Benchmark for In5Se5Cl (P21/m)

Volume: calculated: r2SCAN+rVV10 26.35 Å³/atom | measured: 26.20 Å³/atom (diffraction)